DFT results

cubic caesium tin bromide (space group Pm3̄m) ((001) in-plane biaxial strain of +1.6%) was studied in DFT (PBEsol), where its conduction-band effective mass equals 0.09 m_0.
Within DFT-LDA, MoSiC₂ (space group P3m1) ((0001) in-plane biaxial strain of +2.4%) is found to have a mean density of states in a window of roughly ±0.2 eV centred on E_F of 0.321 states/eV per atom and a ⟨v_F⟩ of 3.281 10⁵ m/s.
zinc-blende beryllium monoxide ((111) in-plane biaxial strain of -1.6%) was studied in r2SCAN meta-GGA, where its elastic strain energy equals 6.927 meV/atom and its avg. in-plane stress (+ = tension) equals -9.816 GPa.
WMoO6 (space group P21) (-2.25% uniaxial strain along [010]) was studied in HSE06@PBE, where its theoretical band-gap energy equals 3.2 eV.
When Rh (Fm-3m) at ambient pressure is measured, the volume is 13.75 Å³/atom (diffraction). fcc elemental rhodium (at 3 gigapascals) was studied in GFN1-xTB (tight binding), where its cell volume per atom equals 14 Å3/atom.
GeAs₂S₂Te₂ (space group Imm2) (at 3 gigapascals) was studied in DFT (PBEsol), where its cell volume per atom equals 22 Å3/atom.
Within DFT (PBE), Ge2ZrTiO6 (space group I4mm) (remark: doubtful) is found to have a cell volume per atom of 14 Å3/atom.
ZnGeN2 (space group P-6m2) was studied in DFT-LDA, where its mean density of states in a window of roughly ±0.2 eV centred on E_F equals 0.320 states/eV per atom.